## Mo3 Nb1 S7 Se1 (P3m1)
PBE+D3(BJ) results
lattice constant a: 3.202 Å
lattice constant c: 24.15 Å
density: 5.300 g/cm³
mean distance to the nearest neighbour: 2.426 Å

## ZrMoCN (P3m1)
DFT-PBEsol results
formation energy: -0.55 eV/atom

## B2 W0.5Mo0.5, under uniaxial strain of -4.5% in the [111] direction
PET-OMAD-S (machine-learned potential) results
remark: without LO-TO splitting
highest zone-center phonon: 213 cm-1

## titanium monosilicide (TiSi) (Cmmm), -2.4% equibiaxial strain in (100)
DFT-PBEsol results
lattice constant a: 3.730 Å
lattice constant b: 4.027 Å
lattice constant c: 3.694 Å
density: 4.545 g/cm³
mean distance to the nearest neighbour: 2.625 Å
shortest distance from Si to its first shell of neighbours: 2.625 Å
experiment: unstrained TiSi (orthorhombic, Pnma): density 4.24 g/cm³

## SnO2 (C2/c)
rigid-ion Morse (force field) results
volume: 16.8 Å³/atom
experiment: SnO2 (P42/mnm): volume 11.92 Å³/atom (diffraction)

## WMo5N6 (P-3m1), +6.75% shear strain between [0001] and [11-20]
DFT-PBE results
density of states within about 0.4 eV of the Fermi level: 0.496 states/eV per atom
energy relative to the unstrained cell: 38.08 meV/atom
shear stress: 17.79 GPa

## ordered Ga0.5Al0.5N (C2/m)
WC results
remark: doubtful: it includes the strain energy of another functional's geometry
formation energy: -0.80 eV/atom

## N1 Nb1 Ta1 (P4/nmm), +1% equibiaxial strain in (110)
DFT-PBEsol results
volume: 13.0 Å³/atom

## zinc-blende gallium phosphide, +1% equibiaxial strain in (110)
GW (G0W0@PBE) results
calculated band gap: 1.98 eV
experiment: unstrained GaP (zinc blende, F-43m): band gap 2.26 eV (indirect)

## Ag2 Al1 Ga1 S4 (Fmm2)
DFT-PBE results
energy relative to the I-4 order: 31.70 meV/atom

## Ge2 Pb1 Sn1 (P-4m2), under uniaxial strain of -3% in the [001] direction
DFT-PBE results
remark: doubtful: it includes the strain energy of another functional's geometry
energy relative to the unstrained cell: 8.373 meV/atom

## Ge1 N4 Si2 (R3m), under uniaxial strain of +3% in the [0001] direction
GFN1-xTB (tight binding) results
energy relative to the unstrained cell: 10.14 meV/atom
uniaxial stress, positive in tension: 11.25 GPa

## t-zirconia, +3.6% uniaxial deformation along [110], cell otherwise fixed
DFT-PBEsol results
mean distance to the nearest neighbour: 2.090 Å
shortest distance from Zr to its first shell of neighbours: 2.090 Å
longest distance from Zr to its first shell of neighbours: 2.090 Å

## ordered Sn0.5Ge0.5O2 (I-4m2), +2.4% uniaxial deformation along [001], cell otherwise fixed
rigid-ion Morse (force field) results
remark: without LO-TO splitting
highest zone-center phonon: 820 cm-1

## MgZn2Se3 (Pmm2)
SevenNet-0 (machine-learned potential) results
volume: 24.7 Å³/atom

## Ga1 In1 P1 Sb1 (R3m)
DFT-PBE results
lattice constant a: 4.286 Å
lattice constant c: 21.42 Å
density: 4.929 g/cm³
mean distance to the nearest neighbour: 2.594 Å

## Ca1 Na2 O4 Zr1 (P1)
DFT-PBEsol results
remark: doubtful
electron effective mass: 1.25 m_e

## Bi2 Ge1 S2 Te2 (I-4m2)
DFT-PBE results
density: 6.687 g/cm³
mean distance to the nearest neighbour: 2.862 Å
lattice constant a: 6.019 Å
lattice constant c: 11.11 Å
mean distance from the Bi site to its 6 nearest neighbours: 3.014 Å

## Co1 Cu5 O4 (Aea2)
PBE+U results
magnetic moment: 0.27 μB/atom

## Ag1 Ga1 Ni8 Zr2 (R3m)
DFT-PBE results
volume: 13.2 Å³/atom

## Al2 O6 Y1 Yb1 (P-3m1), shear strain of +2.4% between the [1-100] and [0001] directions
DFT-r2SCAN results
electron effective mass: 0.41 m_e

## Cs2InPBr6 (P4/mmm)
WC results
calculated band gap: 0.00 eV

## MgTe (Fm-3m), started as P3221
PBE+D3(BJ) results
formation energy: -0.84 eV/atom
experiment: MgTe (phase not stated): formation enthalpy -50 kcal/mol (298 K)

## alumina (Al2O3) (Pbcn)
DFT-PBE results
volume: 8.6 Å³/atom
experiment: Al2O3 (R-3c): volume 8.47 Å³/atom (diffraction)